DFT results

## YPt3B in P4mm
r2SCAN+D3(BJ)-ATM results
formation energy per atom: -1.0 eV per atom

## AuGaSSe in Cm
rVV10 results
volume: 24 Å^3/atom

## RbCd2BO3BrCl in R3
HSE06 hybrid DFT results
electron effective mass m*: 0.49 m_e

## Lu2B in R-3m, at the lattice parameters of Gd2B
optB86b-vdW+U+SOC results
density of states N(E) averaged over approximately E_F ± 0.2 eV: 1.439 states/eV per atom

## magnesium telluride in F-43m
GW (G0W0@r2SCAN) results
calculated band gap: 4.0 eV
lab value: band gap 3.5 eV (quoted in the Experimental column of Table 1)

## YTaAs in I4/mmm
r2SCAN meta-GGA results
volume: 20 Å^3/atom

## In2SiS in R-3m
r2SCAN meta-GGA results
lowest zone-centre optic mode frequency (negative when imaginary): 76.66 cm^-1

## Y6C3Se2S in C2/m, at 3 GPa
r2SCAN meta-GGA results
a-axis length: 6.446 Å
unit-cell parameter b: 11.16 Å
c-axis length: 6.785 Å
ρ: 5.446 g/cm^3
average nearest-neighbor distance ⟨d_NN⟩: 2.598 Å
smallest first-neighbour distance of sulfur: 2.833 Å

## MgCdS2 in I-42d
r2SCAN50 results
calculated band gap: 5.7 eV

## Sc5FeTe6 in P-31m
r2SCAN meta-GGA results
remark: doubtful: the run may have ended in a false, metastable or unconverged electronic or spin state
lowest zone-centre optic mode frequency (negative when imaginary): -171.0 cm^-1

## MnFeZn4 in P4/mmm, +0.8% [100] uniaxial strain
r2SCAN meta-GGA results
lowest zone-centre optic mode frequency (negative when imaginary): 86.55 cm^-1

## CoNiSi2 in P4mm
DFT (PBEsol) results
formation energy per atom: -0.6 eV per atom